DFT results

We ran DFT (r2SCAN) on NbNi12Ga3(114) (space group P4/mmm, tetragonal) and found that its electron work function is 4.88 eV.

When LaSnSbO6 (space group P312) is calculated with hybrid DFT (HSE06), the computed band gap is 5.12 eV.

In the lab, Sr2NiMoO6 (I4/m) shows a volume of 12.16 Å³/atom (diffraction). When double perovskite Sr2NiMoO6 (space group I4/m, tetragonal) is calculated with r2SCAN+U+rVV10, the mean atomic volume is 12.1 Å³ per atom.

When the (001) surface of SrZrO3 (space group Cmcm) is calculated with DFT (r2SCAN), the surface energy σ is 1.21 J/m².

We ran hybrid DFT (HSE06) on Zn2AsI (space group I-42d, tetragonal) and found that its mean atomic volume is 28.0 Å³ per atom.

We ran r2SCAN+rVV10 on Sm2ZnSb4 (space group P-4m2, tetragonal) and found that its G-modulus is 34 GPa and its elastic modulus is 88 GPa.

When CuAg9 (space group C2/m) is calculated with DFT (r2SCAN), the G-modulus is 32 GPa and the elastic modulus is 86 GPa.

When a dilute Mn solute in Ti2GeSi (space group P21/m) is calculated with DFT (r2SCAN), the ΔH_sol(Mn) is 0.34 eV, the enthalpy of solution of Mn at saturation is 0.80 eV and the Mn impurity relaxation volume Ω_rel is -0.7 Å^3.

When Zn2SiSe4(102) (space group I-4, tetragonal) is calculated with DFT (r2SCAN), the surface energy σ is 0.53 J/m².

When Ag2MgIn2S5 (space group C222_1, orthorhombic) is calculated with DFT (r2SCAN), the E_form is -0.79 eV/atom.

We ran G0W0@r2SCAN on MgAl2GeN4 (space group Pmn2_1, orthorhombic) and found that its quasi-particle gap from single-shot GW is 5.48 eV.

We ran DFT (r2SCAN) on the (211) surface of KSr4(BO3)3 (space group Ama2) (remark: may be polar) and found that its surface energy σ is 0.98 J/m².